DFT results

Mo<sub>2</sub>IrRh (Cmmm) / GGA-PBEsol / Poisson's ratio (Hill average): 0.262 / longitudinal speed of sound in a polycrystal: 6.315 km/s / transverse speed of sound in a polycrystal: 3.587 km/s / elastic Debye temperature: 487.9 K
Li<sub>3</sub>Tl (Fm-3m), 4.5 GPa / GGA-PBEsol / volume: 15.6 Å³/atom; vs observed: Li3Tl (Fm-3m) at ambient pressure: volume 18.55 Å³/atom (diffraction)
cubic mercury(II) telluride (F-43m), +1% axial strain in the [111] direction / rev-vdW-DF2 (remark: without LO-TO splitting) / highest zone-center phonon frequency: 103 cm-1; vs observed: HgTe (zinc blende, F-43m): highest zone-centre phonon 116 cm⁻¹ (film, 1.5 K, resonant Raman scattering)
Ti<sub>5</sub>Pt<sub>3</sub> (P-4m2) / HSE / lowest optical phonon at the zone centre (negative if imaginary): 101.8 cm⁻¹
Ti<sub>2</sub>VMoN<sub>2</sub> (Imm2), -1% axial strain in the [001] direction / GGA-PBEsol / density of states within about 0.2 eV of the Fermi level: 0.744 states/eV per atom / energy relative to the unstrained cell: 0.761 meV/atom / uniaxial stress, positive in tension: -2.076 GPa
CdI<sub>3</sub> (C2) / LDA (remark: doubtful: it relaxed to a cell whose proportions differ from the given one's by over 8%) / volume: 38.8 Å³/atom
Cu3Au3Ga2 (Fmmm) / MS2 (remark: doubtful: it includes the strain energy of another functional's geometry) / formation energy: -0.11 eV/atom
MnFeAl<sub>2</sub> (P4/mmm), ε<sub>biax</sub> = +1% in the (100) plane / LDA (VWN) / net magnetic moment: 0.58 μB/atom; vs observed: unstrained MnFeAl2 (alloy, Pm-3m): saturation moment per atom 0.44 μB (2 K, SQUID)